Simulation summary

1. Pt3PdCoNiSi6 [Pm]: OFR2 calculated band gap 0.00 eV
2. Te2Se, sheet, two layers, parallel, Te over Se: PET-OMat-S+D3(BJ) (machine-learned potential) binding energy of the two layers 0.265 J/m²
3. ZrTiSSe3 [Cm]: HSE06+D3(BJ) volume 21.6 Å³ per atom
4. NiPdAl [P4/mbm], 1 + 1 superlattice: DFT (LDA) density of states within about 0.4 eV of the Fermi level 0.549 states/eV per atom
5. SnAu [P6/mmm], 2 + 2 superlattice: DFT (r2SCAN) volume 23.0 Å³ per atom [experiment: SnAu (P63/mmc): volume 22.35 Å³/atom (diffraction)]
6. KGaOS [Pmm2]: LAK (remark: doubtful: it includes the strain energy of another functional's geometry) energy of formation -1.47 eV per atom
7. GdScCu4 [Pmna], 2 + 2 superlattice: DFT (PBEsol) density 7.807 g/cm³, mean distance to the nearest neighbour 2.538 Å, lattice constant a 6.475 Å, lattice constant b 8.401 Å, lattice constant c 7.138 Å, mean distance from Gd to its 16 nearest neighbours 3.085 Å
8. BaSr2Mg [P4mm]: MACE-MPA-0 (machine-learned potential) bulk modulus 15 GPa
9. Mg4Ru2CuAg [P4/mmm], 2 + 2 superlattice: HSE12s volume 15.5 Å³ per atom
10. B2 Mo0.5W0.5, 1 + 1 superlattice: DFT (PBEsol) elastic Debye temperature 413.1 K
11. Pb2CdSnSe4 [P2/m]: DFT (r2SCAN) mean distance from Se to its 6 nearest neighbours 3.010 Å
12. Y2GaSn2 [Immm]: PET-OMat-S (machine-learned potential) bulk modulus 61 GPa
13. Mn2Co2Pt2AlGa [P-4m2], 1 + 1 superlattice: PET-OMat-S (machine-learned potential) volume 13.4 Å³ per atom
14. VCoIrSi3 [R3m], 1 + 1 superlattice: r2SCAN+rVV10 calculated band gap 0.00 eV
15. NaCuMnTe2 [P3m1]: DFT (r2SCAN) hole mass (harmonic mean over directions) 0.365 m_e, largest spin moment on one atom 4.331 μB
16. BaSrGaNbO6 [F-43m], 1 + 1 superlattice: DFT (PBEsol) energy of formation -2.82 eV per atom